Computed values

- Sc₂Ni (Fd3̄m, No. 227): r²SCAN theoretical band gap 0.00 eV [experimental value: band gap 0 eV (fcc, a metal, no gap)]
- FeO (C2/c), (31-1) surface: r²SCAN ionization potential 3.43 eV
- LiLa₂RuO₆ (P2₁/c, No. 14): r2SCAN+rVV10 net magnetic moment 0.00 μB per atom
- Cs₂MoS₄(010) surface (Pnma, No. 62): r2SCAN+rVV10 surface energy 0.25 J/m²
- Cr6Ni16Si7 (Fm-3m): r²SCAN formation energy -0.42 eV per atom
- NiAs-type CrSe: r²SCAN bulk modulus 85 GPa
- MgTi₄Fe₃Co₂ (R3̄m, No. 166), no spin: r²SCAN formation energy -0.17 eV per atom
- La₆UO₁₂ (R3̄, No. 148): HSE06 net magnetic moment 0.00 μB per atom
- TiRu₅Si₄ (R3̄m, No. 166): r²SCAN volume 12.7 Å³ per atom
- MgHfO₃ (R3c, No. 161): HSE06 net magnetic moment 0.00 μB per atom
- Cu₂Ga₂TeS₃ (C2, No. 5): HSE06 theoretical least direct gap 1.81 eV, theoretical band gap with spin-orbit coupling 1.77 eV
- Co₆Al₅Si (Cmmm, No. 65): r²SCAN net magnetic moment 0.00 μB per atom
- HfAsTe (Immm, No. 71), start: HSE06: G₀W₀@HSE06 with spin-orbit coupling margin of the class by G0W0 1.79 eV, inversion energy by G0W0 (negative if inverted) -1.79 eV
- Hf₅B₆ (Cmmm, No. 65): r²SCAN volume 12.1 Å³ per atom
- Cs₃Fe₂F₉ (P6₃/mmc, No. 194): r2SCAN+U (remark: the magnetic order is undecided) net magnetic moment 0.00 μB per atom
- VWO₄(111) surface (Pbcn, No. 60): r²SCAN work function 4.40 eV
- MgZn2Se3 (Cc): r2SCAN+rVV10 density 4.60 g/cm³, energy above competing phases 20 meV/atom, cohesive energy 3.24 eV/atom
- Nb3S4 (P63/m), (12-30) surface: r²SCAN surface energy 0.94 J/m²
- BaGdZn₂Ge₂(0001) surface (P3̄m1, No. 164): r²SCAN surface energy 0.83 J/m²
- Al₂AsP (P4̄m2, No. 115): diffusion Monte Carlo on cohesion (with LDA's fixed nodes) cohesive energy by diffusion Monte Carlo 4.03 eV per atom
- KInO₂ (R3̄m, No. 166): AFQMC on the volume (with the RPA's size correction) bulk modulus by AFQMC 102.3 GPa, volume by AFQMC 14.31 Å³ per atom, correction by AFQMC to the volume 0.1 %
- rock salt ZnO: r²SCAN shear modulus 74.6 GPa, Young's modulus 198 GPa [experimental value: ZnO (P63mc): Young's modulus 123.5 GPa (ceramic, pore-free); ZnO (zincite, P63mc): shear modulus 44.2 GPa (polycrystal, 298 K, 99% dense, ultrasonic interferometry)]
- CsCu2Br3 (Cmcm): r2SCAN+rVV10 volume 27.9 Å³ per atom [experimental value: volume 29.52 Å³/atom (diffraction)]
- GaAsSe (Pnma, No. 62): r2SCAN+rVV10 volume 24.6 Å³ per atom